- InBiPBr, free-standing 2D crystal, two layers, turned 180°, Bi over Br: LDA (remark: doubtful) mean density of states in a window of roughly ±0.2 eV centred on EF 0.198 states/eV per atom
- monoclinic SnPtS4 [C2/m, no. 12]: rev-vdW-DF2 (remark: doubtful) mh* (harmonic average over directions) 0.509 mₑ
- WS2, sheet, two layers, parallel, S over S: PBE+D3(BJ) cell length a 3.156 angstrom, mean nearest-neighbor separation 2.410 angstrom, thickness excluding van der Waals radii 9.828 angstrom, interlayer separation d (center to center) 6.673 angstrom
- Pd3CoSeSTe2 [P3m1], 1 + 1 superlattice: PBE formation enthalpy -0.2 eV per atom
- monoclinic Co2PtCu [P2/m, no. 10]: EAM (force field) mean atomic volume 12 Å³ per atom
- tetragonal BaSrW2O6 [P4/mmm, no. 123]: PBEsol mean atomic volume 13 Å³ per atom
- alpha-SnS: rVV10 calculated E_gap 0.8 eV [measured: band gap = 1.16 eV (orthorhombic (GeS-type, Pnma), single crystal, 20 K, x-polarised optical absorption)]
- MnFe3Pt2Ni2 [Amm2]: PBEsol formation enthalpy -0.1 eV per atom